- CdMg4O5 (No. 119), under biaxial strain of -0.8% in the (001) plane: r2SCAN total energy per atom referenced to zero strain 0.500 meV atom⁻¹, avg. in-plane stress (+ = tension) -0.730 GPa
- GaAlAsSb (No. 156): SevenNet-0 (machine-learned potential) bulk modulus B_0 51 GPa
- Er2RuNi3 (No. 194): PBE unit-cell parameter a 5.037 Å, unit-cell edge length c 8.566 Å
- Au4Al5In3 (No. 111): PET-OMat-S (machine-learned potential) formation energy from the elements -0.34 eV/atom
- Ba2ZrSnO6 (P4/mmm), at 8 GPa: LDA calculated electronic band gap 3.13 eV; vs measured: BaZr0.5Sn0.5O3 (alloy, Pm-3m) at ambient pressure: band gap 4.2 eV (UV-vis diffuse reflectance at room temperature)
- tin disulfide (SnS2) (No. 194): RPBE (remark: doubtful: it includes the strain energy of another functional's geometry) relative energy vs. the I4/m polymorph 234.7 meV atom⁻¹
- V3MnP4O16 (Pm): PBE+U highest spin magnetic moment among all atomic sites 4.580 Bohr magnetons
- BaSrZrSnO6 (No. 216): rigid-ion Morse (force field) V/N 14.2 A^3/atom
- cesium hexafluorosilicate (Cs2SiF6) (No. 225): PBEsol formation energy from the elements -3.22 eV/atom; vs measured: formation enthalpy -2801 kJ/mol, or -3.226 eV/atom (298 K)
- AlBN2 (No. 8), +4.5% [010] uniaxial strain: PBEsol V/N 8.8 A^3/atom
- ZrFe4Al8 (No. 139), ferromagnetically ordered: PBEsol unit-cell parameter a 8.511 Å, unit-cell edge length c 4.934 Å, D_calc 4.929 g/cc, average nearest-neighbour interatomic distance 2.532 Å; vs measured: ZrFe4Al8 (I4/mmm): a = 8.631, c = 5.015 Å
- PAsO4 (No. 62), under biaxial strain of -2.4% in the (001) plane: rev-vdW-DF2 average electron effective mass 1.12 m0
- thorium titanate (ThTi2O6) (No. 12), +2% [001] uniaxial strain: PBEsol (remark: without LO-TO splitting) ω_max(Γ) 732 cm⁻¹; vs measured: unstrained ThTi2O6 (brannerite (monoclinic), C2/m): highest zone-centre phonon 765 cm⁻¹ (ceramic, Raman spectroscopy)
- Ga2AlP2As (No. 156): PBE C13 33.77 GPa, C33 151.2 GPa, C44 40.88 GPa, Voigt-Reuss-Hill Poisson ratio ν_VRH 0.239, Vickers hardness H_V from an empirical formula 6.989 GPa, polycrystalline longitudinal sound velocity 5.915 km/s
- karelianite (vanadium sesquioxide): PBEsol+U (remark: doubtful) density of states within about 0.2 eV of the Fermi energy 0.183 states/eV per atom, degree of spin polarisation around E_F 99.99 %
- Ba2ZrPbO6 (No. 123): SevenNet-0 (machine-learned potential) V/N 15.9 A^3/atom
- InAg3O2 (R-3m), at 7.5 GPa: SevenNet-0 (machine-learned potential) V/N 16.9 A^3/atom
- strontium magnesium tungstate (Sr2MgWO6) (No. 127): PBEsol formation energy from the elements -2.65 eV/atom
- LaAl3C3 (No. 194), under biaxial strain of -2.4% in the (0001) plane: PBEsol density of states within about 0.4 eV of the Fermi energy 0.218 states/eV per atom, avg. in-plane stress (+ = tension) -8.863 GPa
- WMoS4, atomically thin sheet, uniaxial strain ε_xx = +1%, x ∥ shortest lattice vector: GFN1-xTB (tight binding) calculated electronic band gap 1.61 eV
- Ga5PSb4 (No. 160): PBE+D3(BJ) (remark: doubtful: it includes the strain energy of another functional's geometry) formation energy from the elements -0.11 eV/atom
- CdMgSe2 (Cm): LDA hole effective mass m_h* harmonically averaged over directions 0.309 m0
- zircon lutetium orthovanadate: r2SCAN magnetization M 0.00 μB/atom
- In3GaAs4 (No. 38), pressure: 8 GPa: PBEsol0 calculated electronic band gap 1.46 eV; vs measured: In3GaAs4 (alloy, F-43m) at ambient pressure: band gap 0.57 eV (13 K, photoluminescence)